When the (101) face of HfCoGe$_{2}$ in P4/nmm (10.4 Å film) is calculated with DFT-PBEsol, the vacuum work function is 4.78 eV.
We ran DFT-HSE06 on the (10-10) face of Hf$_{3}$Au$_{2}$CuAl$_{3}$ in P-62m (17.5 Å film) and found that its vacuum work function is 4.10 eV.
When the (110) face of Hf$_{3}$TaFe$_{4}$ in P4/mmm (8.7 Å film) is calculated with DFT-PBEsol, the vacuum work function is 4.41 eV.
When the (11-20) face of Y$_{2}$PtTe in R3m (12.4 Å film) is calculated with DFT (LDA), the vacuum work function is 3.70 eV.
We ran DFT-PBEsol on the (11-20) face of Li$_{3}$SmBi$_{2}$ in P-3m1 (9.4 Å film) and found that its vacuum work function is 3.89 eV.
When the (110) face of SrLa$_{2}$Ag in P4mm (5.3 Å film) is calculated with DFT-r2SCAN, the vacuum work function is 2.53 eV.
Experiment gives TiSi2 (Fddd) a work function of 4.53 eV (photoemission in ultrahigh vacuum). We ran rMS-RPBEl on the (110) face of C54-titanium disilicide (8.2 Å film) and found that its vacuum work function is 3.80 eV.
We ran DFT (LDA) on Li substituting for Pt in a sheet of PtTeSe4 (25% Li) and found that its vacuum work function is 5.63 eV.